First-principles data

r2SCAN run on K3RbCl4 [Cmmm] finished: lowest optical phonon at the zone centre (negative if imaginary) = 52.06 cm⁻¹, mean electronic relative permittivity = 2.248, long-wavelength refractive index (mean over directions) = 1.499
HSE06 run on ZnLiAsO4 [I-4], lattice parameters set to LiZnPO4 values (remark: doubtful: two programs disagree under PBEsol) finished: mean distance from the As site to its 4 nearest neighbours = 1.677 Å
HSE06 run on GaPt2Mn [Fm-3m] finished: density of states within about 0.2 eV of the Fermi level = 0.368 states/eV per atom, spin polarisation near the Fermi level = -13.77 %, largest spin moment on one atom = 4.341 μB
PBEsol run on NiRuBaO6 [P312] (remark: without LO-TO splitting) finished: highest zone-center phonon frequency = 696 cm⁻¹
PET-OMat-S (machine-learned potential) run on In6TeS12 [R-3] (remark: doubtful: it relaxed to a cell whose proportions differ from the given one's by over 8%) finished: shear modulus (Hill average) = 10.99 GPa, Young's modulus (Hill average) = 28.73 GPa, elastic constant C11 = 34.95 GPa, elastic constant C12 = 13.24 GPa, elastic constant C13 = 21.30 GPa, elastic constant C33 = 51.77 GPa
PBEsol run on GaCu2BTe4 [I-4], uniaxial strain ∥ [100]: +1% finished: lowest optical phonon at the zone centre (negative if imaginary) = 58.81 cm⁻¹
r2SCAN run on ordered CdIn0.5Ga1.5O4 [R-3m] finished: formation energy = -1.81 eV per atom
r2SCAN run on yttrium indate [Pnma], under 1.5 GPa pressure (remark: without LO-TO splitting) finished: highest zone-center phonon frequency = 636 cm⁻¹ [experiment: YInO3 (P63cm) at ambient pressure: highest zone-centre phonon = 611 cm⁻¹ (powder, 295 K, Raman)]